According to rev-vdW-DF2, Co2S in Cmcm (at 6 GPa) has a mean atomic volume of 12.7 Å³ per atom.

According to DFT-PBEsol, KTaO3 in Pm-3m (-1% biaxial strain in the (110) plane) has a strain energy of 3.526 meV per atom and a mean biaxial stress (tension positive) of -4.245 GPa.

According to DFT-HSE06, Sr3V2O8 in R-3m (-1% biaxial strain in the (10-10) plane) has an εzz (z normal to the (10-10) plane) of 0.982 %.

According to DFT-r2SCAN, HfRhPb in Pnma (on the lattice of HfRhGe) has a Debye temperature from elastic wave velocities of 275.4 K.

According to PET-OMat-S+D3(BJ) (machine-learned potential), C3H5N3O8 in Cmc21 (-0.5% biaxial strain in the (001) plane) has a mean atomic volume of 10.4 Å³ per atom. When unstrained C3H5N3O8 (Cmc21) is measured, the volume is 10.48 Å³/atom (293 K, diffraction).

At the r2SCAN+D3(BJ) level, C12H9NOS2 in P2_1/c (remark: doubtful: two programs disagree under rVV10) shows a unit cell dimension b of 7.191 Å.

According to rVV10, C2H4N2Se2 in P2_1/c has a conduction-band effective mass of 1.10 m_0.

At the PET-MAD-S 1.6+D3(BJ) (machine-learned potential) level, Al7NP6 in I-4m2 shows an elastic modulus C44 of 71.58 GPa, a ν_VRH of 0.252, a Vickers hardness (empirical model) of 8.295 GPa, a vL (polycrystal) of 8.150 km s⁻¹, a transverse acoustic velocity vT in polycrystalline form of 4.692 km s⁻¹ and a Debye temperature from elastic wave velocities of 586.8 K.

According to RS-DDH, Zn2ScPN4 in I-4 has a computed minimum direct band gap of 4.552 eV.

According to DFT-PBEsol, MgCdHg2Se4 in P-1 (-2.4% biaxial strain in the (010) plane) has a mean atomic volume of 24.5 Å³ per atom.

At the DFT-r2SCAN level, HfGeSi2O8 in P3 (-0.8% biaxial strain in the (0001) plane) shows a conduction-band effective mass of 0.61 m_0.

According to vdW-DF-cx, Mg2HgZnTe4 in Cm has a hole eff. mass (directional harmonic avg.) of 0.404 m_0.

According to DFT-r2SCAN, Cs4Ge2Cl4IBr3 in Amm2 has a n at 193 nm of 1.663.

At the PET-OMAD-S (machine-learned potential) level, orthorhombic palladium monogermanide (at 7.5 GPa) shows a mean atomic volume of 15.1 Å³ per atom. In experiments on PdGe (Pnma) at ambient pressure, the volume is 15.75 Å³/atom (diffraction).

According to r2SCANh, TlHg2LiS4 in I-42m has a mean atomic volume of 24.7 Å³ per atom.

According to PET-OMat-S (machine-learned potential), Al4GaN2Sb3 in R3m has a mean atomic volume of 21.2 Å³ per atom.

According to r2SCANh, TiScO3 in Pmn2_1 has a computed minimum direct band gap of 0.912 eV.

According to PET-MAD-S 1.6 (machine-learned potential), ordered Ba0.5Sr0.5CaZnN2 in Amm2 has a mean atomic volume of 18.6 Å³ per atom.

At the DFT-PBEsol level, Cr2Nb2TaN5 in Imm2 shows a mean atomic volume of 9.8 Å³ per atom.

At the Stillinger-Weber (force field) level, ordered HgSe0.8Te0.2 in R3m shows a GH of 17.07 GPa, a VRH-averaged elastic modulus E of 45.85 GPa, an elastic modulus C11 of 72.19 GPa, an elastic modulus C12 of 37.06 GPa, an elastic modulus C13 of 35.27 GPa and an elastic modulus C33 of 78.01 GPa.

At the DFT-r2SCAN level, ordered Ba0.5Ca0.5Se0.5Te0.5 in R3m shows a hole eff. mass (directional harmonic avg.) of 0.467 m_0.

At the SCAN+rVV10 level, L12 Pt3Fe (-1.6% biaxial strain in the (001) plane) (remark: not the ground state) shows a mean atomic volume of 13.9 Å³ per atom. As measured, unstrained Pt3Fe (Pm-3m) has a volume of 14.42 Å³/atom (diffraction).

At the DFT-HSE06 level, Ir6TaHf2Sc3 in Cmmm shows a mean atomic volume of 16.8 Å³ per atom.

At the DFT-PBEsol level, GaRu2La in Cmcm shows a formation enthalpy of -0.22 eV/atom.